ScTlSe₂ (R3̄m, #166) by r2SCAN+rVV10 => lowest optic-mode frequency ω_opt,min 48 1/cm, top of the phonon spectrum at Γ with the LO–TO correction applied 296 1/cm, total hyperbolic bandwidth 159 1/cm
Cu2GeS3 (Cmc21) by r²SCAN (remark: without LO-TO splitting) => ω_max(Γ) 404 1/cm
LiNa₂PS₄ (I4̄2m, #121) by r2SCAN+rVV10 => magnetic moment per atom 0.00 μB per atom
PdSe₂ (Pnnm, #58) by isotropic Eliashberg theory in PBEsol => superconducting T_c within the isotropic approximation to Eliashberg theory 5.0 K
PbGe₂S₃ (Ama2, #40) by HSE => computed E_g 0.93 eV
PtLi₂Te (F4̄3m, #216) by r2SCAN+rVV10 => magnetic moment per atom 0.00 μB per atom
SnEuCaCl₆ (P312, #149) by r2SCAN+rVV10 => ΔE_f -2.21 eV atom⁻¹
BiF₅ (I4/m, #87) by HSE => static dielectric constant 5.1
PdB (Fm3̄m, #225) by r²SCAN => ΔE_f 0.43 eV atom⁻¹
ReAgO₄ (P3₁21, #152), compare: structure by LDA => LDA equilibrium volume 15.05 Å³ per atom, LDA formation energy -1.379 eV atom⁻¹; vs experiment: ReAgO4 (I41/a): formation enthalpy -176 kcal/mol (298 K); ReAgO4 (I41/a): volume 14.18 Å³/atom (297 K, diffraction)
YIr2B2C (I4/mmm) by r²SCAN => mass per unit volume 11.22 g/cm^3, E_compound − E_competing phases 61 meV/atom, cohesive energy per atom 7.03 eV atom⁻¹, N(E_F) 0.31 per eV per atom
Ca₂Li₂Se₃ (R3̄m, #166) by HSE06+D3 => magnetic moment per atom 0.00 μB per atom